Computed values

Task: estimate the DFT (PBEsol) result for CuAl2-type FeGe2 (at 3 GPa).
Answer: DOS within ~0.2 eV of EF 0.493 states/eV per atom, spin polarization around the Fermi energy -28.68 % and max. atomic spin moment ms 1.133 μB
When FeGe2 (I4/mcm) at ambient pressure is measured, the ordered moment is 1.2 μB (for Fe).

Q: What does Tersoff (force field) give for ordered Ge0.25Si0.75 (Cmcm, no. 63) (-1.5% biaxial strain in the (001) plane)?
A: The E_strained − E_unstrained is 5.780 meV per atom and the ⟨σ∥⟩ (tension positive) is -3.051 GPa.

Task: estimate the mTASK result for BaCaAuSb (F-43m).
Answer: average electron effective mass 0.20 m_0

Task: estimate the DD-r²SCANH result for AuAlS2 (R-3m, no. 166).
Answer: calculated VBM–CBM gap 2.67 eV

Task: estimate the DFT (r2SCAN) result for HgCdSn2Sb4 (I-4, no. 82).
Answer: DOS within ~0.2 eV of EF 0.017 states/eV per atom

Q: What does DFT (PBEsol) give for SrTaP2O8 (C2/m, no. 12)?
A: The lowest ω_opt(Γ) (< 0 if imaginary) is 31.26 cm-1.

Q: What does PET-OMat-S+D3(BJ) (machine-learned potential) give for Au4H4SeS3 (Cm)?
A: The GH is 3.83 GPa, the VRH Young's modulus is 10.87 GPa, the largest normal-mode wavenumber at the simulation cell's Brillouin-zone center is 2419 cm-1 and the ν_VRH is 0.418.

Task: estimate the HSE12s result for ScHfZr2 (Cmmm).
Answer: DOS within ~0.2 eV of EF 1.158 states/eV per atom and average vF 3.420 10⁵ m/s

Task: estimate the hybrid DFT (HSE06) result for Ta2CrIr (P4/mmm, no. 123) (at 16 GPa).
Answer: lowest ω_opt(Γ) (< 0 if imaginary) 121.6 cm-1

Q: What does hybrid DFT (HSE06) give for CdZn2STe2 (I-4m2) (+1.5% uniaxial strain along [001])?
A: The mean transverse normal strain is -0.550 %.

Q: What does DFT (r2SCAN) give for Ca2BiTaO6 (R-3, no. 148)?
A: The formation energy is -2.75 eV atom⁻¹.

Q: What does PBEsol+DMFT give for K2Ti2O5 (C2/m, no. 12)?
A: The maximum dynamically screened moment of a d shell in the paramagnetic state is 0.054 μB and the largest instantaneous d-electron local moment is 1.213 μB.

Task: estimate the PET-OMAD-S+D3(BJ) (machine-learned potential) result for B1 AlN (-1% biaxial strain in the (111) plane).
Answer: average volume per atom 8.0 Å^3/atom
As measured, unstrained AlN (P63mc) has a volume of 10.43 Å³/atom (diffraction).

Q: What does BEEF-vdW give for Mg2Ga2PN (Imma, no. 74)?
A: The average volume per atom is 17.1 Å^3/atom.

Q: What does hybrid DFT (HSE06) give for Ca3WO6 (P2_1/c, no. 14) (+1.2% biaxial strain in the (100) plane)?
A: The calculated minimum direct energy gap is 4.968 eV, the E_strained − E_unstrained is 2.814 meV per atom and the ⟨σ∥⟩ (tension positive) is 2.885 GPa.

Task: estimate the DFT (PBEsol) result for Y2MnRe3Al4C2 (Fmmm, no. 69).
Answer: DOS within ~0.4 eV of EF 0.541 states/eV per atom, spin polarization around the Fermi energy -3.58 %, GH 90.96 GPa, VRH Young's modulus 231.1 GPa, max. atomic spin moment ms 1.275 μB and ν_VRH 0.270

Q: What does DFT (r2SCAN) give for TiNiCoAl (F-43m)?
A: The Ni-site bond length averaged over the 8 nearest neighbours is 2.517 angstrom.

Task: estimate the DFT (LDA) result for HgCdSSe (R3m, no. 160) (remark: without LO-TO splitting).
Answer: highest optical phonon frequency at Γ 265 cm-1

Q: What does PET-MAD-S 1.6 (machine-learned potential) give for Ti4MoWC4 (Pm, no. 6) (+1.5% biaxial strain in the (001) plane)?
A: The average volume per atom is 11.8 Å^3/atom.

Task: estimate the DFT (r2SCAN) result for CuAlSTe (I2_12_12_1, no. 24).
Answer: lattice parameter a 5.676 angstrom, lattice parameter b 5.689 angstrom, c-axis lattice parameter 11.20 angstrom, density 4.594 g cm⁻³ and average nearest-neighbour interatomic distance 2.389 angstrom

Q: What does hybrid DFT (HSE06) give for Hf2Ti2O (P4/mmm, no. 123) (-1% uniaxial strain along [110]) (remark: without LO-TO splitting)?
A: The highest optical phonon frequency at Γ is 474 cm-1.

Task: estimate the DFT (r2SCAN) result for HfTi3Ge2C6 (P3m1, no. 156).
Answer: orientationally averaged effective hole mass (harmonic average) 1.517 m_0

Task: estimate the SOGGA11 result for BaSr2W2O9 (R3m, no. 160).
Answer: calculated VBM–CBM gap 2.98 eV

Q: What does PBEsol+SOC give for Ca4Po3S (Pm-3m, no. 221)?
A: The average volume per atom is 31.1 Å^3/atom.